Calculated properties

In the lab, VO2 (monoclinic M) shows a band gap of 0.7 eV (approximate, insulating low-temperature phase).
Task: estimate the revPBE result for cubic vanadium dioxide (space group Fm-3m).
Answer: calculated bandgap 0.00 eV

Q: What does PBEsol give for trigonal ordered Cd0.875Hg0.125Se (space group P3m1) (remark: doubtful: the gap is so narrow that the bands may be crossed or inverted)?
A: The calculated bandgap is 0.14 eV.

In experiments on unstrained CuS2Sc (P3m1), the band gap is 1.8 eV (optical absorption).
Task: estimate the PBEsol0 result for trigonal CuS2Sc (space group P3m1) (-1.6% uniaxial strain along [0001]).
Answer: calculated bandgap 2.54 eV

Task: estimate the HSE06 result for ScIn2GaN4 (space group Cm) (at 7.5 GPa).
Answer: calculated bandgap 2.31 eV

Task: estimate the LDA result for a nanosheet of MoNbSe2Te2 (+3% biaxial strain in its plane).
Answer: calculated bandgap 0.00 eV

Task: estimate the LDA result for orthorhombic Al7As2N2P3 (space group Imm2) (+1% uniaxial strain along [001]).
Answer: calculated bandgap 0.25 eV

Q: What does PBEsol give for monoclinic BiSbSe4Tl2 (space group C2/m) (-1% biaxial strain in the (010) plane)?
A: The calculated bandgap is 0.00 eV.

Task: estimate the PBE result for rhombohedral Bi2FeO6Sc (space group R3).
Answer: calculated bandgap 0.88 eV

Q: What does HSE06 give for hexagonal octalithium stannate (space group P63cm)?
A: The calculated bandgap is 4.24 eV.

Task: estimate the r2SCAN result for trigonal AgBr2K (space group P-3m1) (-0.75% biaxial strain in the (0001) plane).
Answer: calculated bandgap 2.86 eV

Q: What does PBE give for orthorhombic HfO8SiSn2 (space group Pmmm)?
A: The calculated bandgap is 1.72 eV.

Experiment gives PbCl2 (Pnma) a band gap of 4.86 eV (probably a direct gap, at an unstated temperature, from optical spectra, on microcrystals embedded in NaCl).
Q: What does PBE0@PBE give for cotunnite (PbCl2) (space group Pnma)?
A: The calculated bandgap is 5.51 eV.

Q: What does HSE06 give for a nanosheet of SeTeW (+4.5% biaxial strain in its plane)?
A: The calculated bandgap is 1.10 eV.

Task: estimate the BLYP+SOC result for hexagonal HfN2W (space group P-6m2).
Answer: calculated bandgap 0.00 eV

Task: estimate the GW (G0W0 from PBE) result for rhombohedral GeHfO6Zn2 (space group R3).
Answer: calculated bandgap 4.80 eV

Task: estimate the PBE0@PBE result for K2Be2AsSb (space group P-6m2).
Answer: calculated bandgap 1.81 eV

Q: What does WC give for trigonal ordered Sn0.2Si0.8C (space group P3m1)?
A: The calculated bandgap is 0.58 eV.

Task: estimate the LDA result for L11 CuNi (-1% biaxial strain in the (0001) plane).
Answer: calculated bandgap 0.00 eV

Task: estimate the HSE06@PBE result for Ba2ZrPbO6 (space group Fm-3m).
Answer: calculated bandgap 4.06 eV

Task: estimate the RPBE result for tetragonal GeOSe (space group P4/nmm) (on the lattice of ZrOSe).
Answer: calculated bandgap 0.00 eV

As measured, Mg0.5Zn0.5O (alloy) has a band gap of 4.5 eV (film, metastable solid solution).
Task: estimate the RPBE result for rhombohedral ordered Mg0.5Zn0.5O (space group R-3m) (+2% biaxial strain in the (0001) plane).
Answer: calculated bandgap 2.04 eV

Task: estimate the PBE0@PBE result for trigonal ordered W0.5Mo0.5Se0.5Te1.5 (space group P3m1) (+2.4% biaxial strain in the (0001) plane, other dimensions held).
Answer: calculated bandgap 1.44 eV

Q: What does GW (G0W0 from PBE) give for monoclinic ordered Hf0.5Ti0.5GeO4 (space group C2/m) (+1% biaxial strain in the (010) plane)?
A: The calculated bandgap is 3.11 eV.

Q: What does WC give for tetragonal Al2CoRu (space group P4/mmm)?
A: The calculated bandgap is 0.00 eV.